Computed values

crystal	space group	functional	volume per atom [Å³ per atom]	experimental value
KP3I4	P-1	r2SCAN+rVV10	35	-
Co2Sn2Ge	P-3m1	DFT (r2SCAN)	23	-
Sc3VO6	R-3	hybrid DFT (HSE06)	11	-
ThMn4C4	I4/m	DFT (r2SCAN)	11	-
Zn7Fe22O40	Cm	r2SCAN+U	11	-
PtTe	P42/mmc	DFT (r2SCAN)	27	PtTe (P63/mmc): volume 19.93 Å³/atom (diffraction)
marcasite-type ruthenium diphosphide	-	r2SCAN+rVV10	14	volume 14.42 Å³/atom (diffraction)
TaV4CoGa4	P4/m	DFT (r2SCAN)	14	-